Calculated properties

HSE06 predicts that Cu incorporated on the Zn sublattice (CuZn) in monoclinic Ag4Zn (C2/m) (1 in every 7 substituted) has a ΔE_sub of 0.3 eV.

LDA gives a neutral Y monovacancy (VY) in tetragonal AgS2Y (P-421m) (32-atom supercell, elemental reference states) (remark: doubtful: it includes the strain energy of another functional's geometry) a ΔEf of 8.1 eV.

DD-r2SCANH predicts that beta-gallium(II) selenide (P63/mmc) has a calculated maximum bandgap in the neighbourhood of the Fermi energy of 2.115 eV and a calculated HOMO-LUMO energy gap ΔEHL of 2.115 eV. Experimentally, it has a band gap of 2.0 eV.

HSE06 gives Ag substituting for Zn in CdHgZn2S4 (P-42m) (1 in 8) a calculated maximum bandgap in the neighbourhood of the Fermi energy of 1.793 eV and a calculated HOMO-LUMO energy gap ΔEHL of 0.000 eV.

HSE06 predicts that a neutral Au-on-Cu antisite defect (AuCu) (next to 1 Cu, 1 In and 6 Sn) in monoclinic Au2Cu3InSn6 (Cm) (periodic cell with 36 atoms) has a DOS within ~0.4 eV of EF of 0.294 states/eV per atom.

PBEsol predicts that a neutral Hf monovacancy (VHf) (5-fold site) in orthorhombic BHf2N (Cmcm) (32-atom supercell, elemental reference states) has a ΔEf of 3.0 eV.

r²SCAN predicts that tetragonal O4TiW (I-4m2) (remark: doubtful: a reported test of magnetic order or of stability may not show what is said of it) has a DOS within ~0.4 eV of EF of 0.322 states/eV per atom.

r²SCAN predicts that the (010) surface of Sr2Cu2HfSe5 (C2/m) (6.0 Å film) has a calculated Eg of 0.0 eV.

LDA predicts that corundum-type titanium sesquioxide (remark: doubtful: the average over energy may be far from the value at the Fermi level itself, and can even change the other way) has a DOS within ~0.4 eV of EF of 0.561 states/eV per atom.

GAM predicts that the (100) monoclinic Br4CaK2 surface (C2/m) (d_slab = 6.1 Å) (remark: doubtful: it includes the strain energy of another functional's geometry) has a surface energy σ of 0.2 J/m^2.

HSE06 gives Ni7GaAs2 (I4/mmm) (remark: doubtful: it includes the strain energy of another functional's geometry) a ΔEf of -0.3 eV atom⁻¹.

B3LYP predicts that orthorhombic Fe2OSe2Sr (Pmmn) (remark: not the ground state) has a maximum spin magnetic moment on a single atom of 3.363 μB. In the lab, it shows an ordered moment of 3.5 μB (for Fe, 10 K, neutron powder diffraction).